Calculations on CdTiO3 (cadmium titanate) [Pnma] with r²SCAN (remark: doubtful) yield an electron effective mass m* of 0.89 m₀.

With GGA-PBEsol, we obtain for Fe3Rh [Fm-3m] a bulk elastic modulus of 204 GPa.

With GGA-PBEsol, we obtain for ScInAl2N4 [P4/mmm] an electron effective mass m* of 0.33 m₀.

With optB86b-vdW+SOC, we obtain for Ni13CoIr2 [P4/mmm] a computed electronic band gap of 0.0 eV.

Calculations on AgAlSe2 [P-4m2] (-1.5% biaxial strain in the (001) plane) with r²SCAN yield an average volume per atom of 24 Å^3/atom. In the lab, unstrained AgAlSe2 (I-42d) shows a volume of 23.83 Å³/atom (diffraction).

With HSE, we obtain for Ni2W2S3Se5 [P3m1] (cell parameters taken from Sn2W2S3Se5) a computed electronic band gap of 0.0 eV.

With PET-MAD-S 1.6 (machine-learned potential), we obtain for FrLiHgS2 [I-4m2] (remark: without LO-TO splitting) a highest-frequency Γ mode without LO–TO splitting of 285 cm^-1.

With GGA-PBEsol, we obtain for ZrSnSi2O8 [I-4] (-1.5% (001) biaxial strain) a median of the energy distribution of optical transitions of 9.495 eV, a strain energy of 6.711 meV atom⁻¹ and an average in-plane normal stress (+ tensile, − compressive) of -7.112 GPa.